1. Zr3B2N2 (No. 166): DFT-PBE crystallographic density Dx 6.75 g/cm3, energy relative to competing phases 19 meV/atom, energy of cohesion 7.36 eV atom⁻¹, electronic density of states at the Fermi level N(EF) 0.20 per eV per atom
2. iron vanadium fluoride (FeVF6) (No. 74): r²SCAN+U magnetic moment per atom 0.00 Bohr magnetons per atom
3. CePt2Sn2 (P4/nmm): DFT-r2SCAN crystallographic density Dx 11.33 g/cm3, energy relative to competing phases 14 meV/atom, energy of cohesion 5.29 eV atom⁻¹, electronic density of states at the Fermi level N(EF) 0.58 per eV per atom
4. barium magnesium fluoride (Ba2MgF6) (No. 225): r²SCAN+rVV10 calculated energy gap 7.33 eV
5. intermetallic YNi4Al (No. 65): DFT-r2SCAN volume per atom 13.8 Å3/atom
6. iron bromide (FeBr2) (No. 58): r²SCAN+U+rVV10 volume per atom 24.9 Å3/atom [lab value: FeBr2 (P-3m1): volume 25.63 Å³/atom (293 K, diffraction)]
7. tetragonal Ba2YCu3O6 (P4/mmm): DFT-r2SCAN crystallographic density Dx 6.13 g/cm3, energy relative to competing phases -14 meV/atom, energy of cohesion 5.21 eV atom⁻¹ [lab value: density 6.19 g/cm³ (tetragonal oxygen-defect perovskite, single crystal, X-ray density from cell, single-crystal X-ray diffraction)]
8. copper tantalum fluoride (CuTaF8) (No. 12): DFT-r2SCAN crystallographic density Dx 5.01 g/cm3, energy relative to competing phases 120 meV/atom, energy of cohesion 4.47 eV atom⁻¹
9. manganese iron oxide (Mn2FeO4) (No. 141): DFT-r2SCAN crystallographic density Dx 5.08 g/cm3, energy of cohesion 5.15 eV atom⁻¹, electronic density of states at the Fermi level N(EF) 0.455 per eV per atom
10. thallium cobalt chloride (Tl3CoCl5) (No. 140): r²SCAN+U+rVV10 calculated energy gap 2.79 eV
11. thorium manganese silicide (ThMn2Si2) (No. 139): DFT-PBE heat of formation -0.61 eV atom⁻¹
12. intermetallic TbNi2Ga (No. 51): DFT-PBE (remark: 4f levels left out) calculated energy gap 0.00 eV
13. FeSbO4 (No. 14): r²SCAN+U current spin polarization P (maximized over direction) 0.0 %, maximal altermagnetic spin-splitting energy 0.00 eV, mean altermagnetic spin-splitting energy ⟨ΔE⟩ 0.000 eV, energy by which the lowest altermagnetic ordering is favored over its best non-AM competitor -3.8 meV per magnetic atom
14. Ge3B4O12 (No. 146): DFT-PBE crystallographic density Dx 1.33 g/cm3, energy relative to competing phases 15 meV/atom, energy of cohesion 5.86 eV atom⁻¹
15. thallium molybdenum telluride (TlMo3Te3) (No. 176): derived from a Pourbaix diagram (r²SCAN, with tabulated energies of ions and oxides) largest thermodynamic driving force for aqueous decomposition at pH 0 over the −0.2 to 0.2 V potential window, normalized per Mo atom 1.32 eV
16. palladium platinum rhodium telluride (PdPtRh2Te4) (No. 164): r²SCAN+rVV10 crystallographic density Dx 10.20 g/cm3, energy of cohesion 4.35 eV atom⁻¹, electronic density of states at the Fermi level N(EF) 0.599 per eV per atom